{"formula": "pyrite-type RuO2", "xc": "PBEsol", "Poisson's ratio ν_H in the Hill approximation": 0.280, "polycrystalline P-wave velocity [km/s]": 8.187, "polycrystalline transverse sound velocity [km/s]": 4.529, "Debye temperature from elastic constants [K]": 714.1, "measured": "RuO2 (P42/mnm): Debye temperature 544 K (single crystal, calorimetric, T^3 term of specific heat down to 2 K)"}
{"formula": "wurtzite MgO", "sg": "P63mc", "case": "ε_biax = +3% in the (11-20) plane", "xc": "GW (G0W0@PBE)", "calculated smallest direct gap [eV]": 5.543, "measured": "unstrained MgO (rock salt, Fm-3m): band gap 7.7 eV"}
{"formula": "Al1 In1 Sb2", "sg": "Cm", "case": "ε_biax = +0.5% in the (100) plane", "xc": "PBE", "volume per atom [A^3/atom]": 26.1}
{"formula": "Cd1 O6 Pb1 S2", "sg": "Pm", "case": "ε_biax = -0.75% in the (001) plane", "xc": "PET-OMAD-S (machine-learned potential)", "volume per atom [A^3/atom]": 13.3}
{"formula": "Ge2N2O", "sg": "Cmc21", "case": "+3% biaxial strain in the (001) plane, other dimensions held", "xc": "PBE", "calculated smallest direct gap [eV]": 2.042}
{"formula": "Ba2 F1 Mn1 O3", "sg": "P4/nmm", "xc": "PBE+U", "formation energy per atom [eV per atom]": -2.95}
{"formula": "Eu1 H2", "sg": "Pnma", "case": "ε_biax = +1.5% in the (001) plane, all other strains zero", "xc": "PBEsol", "largest single-site spin moment (m_max) [μB]": 6.583, "energy relative to the unstrained structure [meV atom⁻¹]": 1.619, "⟨σ_∥⟩ (tension positive) [GPa]": 1.693}
{"formula": "K1 La1 O6 Sn2", "sg": "P4/mmm", "case": "at a pressure of 5 GPa", "xc": "WC", "volume per atom [A^3/atom]": 13.3}
{"formula": "As7 In8 P1", "sg": "I-42m", "case": "ε_biax = +1.5% in the (110) plane, all other strains zero", "xc": "GFN1-xTB (tight binding)", "energy relative to the unstrained structure [meV atom⁻¹]": 4.472, "⟨σ_∥⟩ (tension positive) [GPa]": 1.677}
{"formula": "Li2V3SbO8", "sg": "R-3m", "xc": "PBE+U", "a [Å]": 6.033, "lattice parameter c [Å]": 15.18}
{"formula": "cubic GeSe", "xc": "PBEsol", "volume per atom [A^3/atom]": 21.5, "measured": "GeSe (Pnma): volume 22.91 Å³/atom (diffraction)"}
{"formula": "Mo1 O6 W1", "sg": "P4mm", "case": "ε_biax = +2.4% in the (110) plane", "xc": "WC", "volume per atom [A^3/atom]": 14.6}
{"formula": "Al5 As5 In2 P2", "sg": "R3m", "xc": "PBE", "electron band mass [m_0]": 0.08}
{"formula": "Hf1 O6 Sr2 Zr1", "sg": "I4/m", "xc": "MACE-MPA-0+D3(BJ) (machine-learned potential)", "volume per atom [A^3/atom]": 13.9}
{"formula": "Ge3 N8 Si3", "sg": "P-6", "xc": "LAK", "remark": "doubtful", "hole effective mass (harmonic mean over directions) [m_0]": 5.834}
{"formula": "Si4 Ta1 Ti2 Zr1", "sg": "Pmmm", "case": "ε_biax = -3.6% in the (100) plane, all other strains zero", "xc": "PBEsol", "DOS within ~0.2 eV of E_F [states/eV per atom]": 0.506, "energy relative to the unstrained structure [meV atom⁻¹]": 46.23, "⟨σ_∥⟩ (tension positive) [GPa]": -13.96}
{"formula": "Ca1 Ge2", "sg": "I4/mmm", "xc": "PBE+D3", "remark": "doubtful: it includes the strain energy of another functional's geometry", "total energy with respect to the R-3m structure [meV atom⁻¹]": 175.0}
{"formula": "Al1 Cd1 In1 O4", "case": "atomically thin sheet", "xc": "PBE", "remark": "doubtful: the gap is so narrow that the bands may be inverted", "electron band mass [m_0]": 0.20}
{"formula": "alpha-Ga2O3", "case": "ε_biax = -2% in the (0001) plane", "xc": "PBE", "calculated E_gap [eV]": 3.05, "measured": "unstrained Ga2O3 (α, corundum, R-3c): band gap 5.1 eV"}
{"formula": "Ga3 Mg2 O8 Sc1", "sg": "Cm", "case": "ε_biax = +1.5% in the (001) plane", "xc": "MACE-MPA-0+D3(BJ) (machine-learned potential)", "energy relative to the unstrained structure [meV atom⁻¹]": 3.113, "⟨σ_∥⟩ (tension positive) [GPa]": 2.944}
{"formula": "Cd1 Mg1 O4 Zn2", "sg": "Pm", "xc": "PBE", "formation energy per atom [eV per atom]": -1.62}
{"formula": "Au2 Co1 Sn1", "sg": "P-6m2", "xc": "PET-OMat-S (machine-learned potential)", "remark": "not the ground state; doubtful: it relaxed to a cell whose proportions differ from the given one's by over 8%", "lowest optical phonon frequency at Γ (imaginary shown as negative) [cm-1]": 63.86}
{"formula": "Al3 B1 N4", "sg": "P3m1", "case": "at a pressure of 6 GPa", "xc": "LDA", "volumetric strain [%]": -2.444}
{"formula": "Au3 Cu5 Sn8", "sg": "Pm", "xc": "PBE", "calculated E_gap [eV]": 0.00}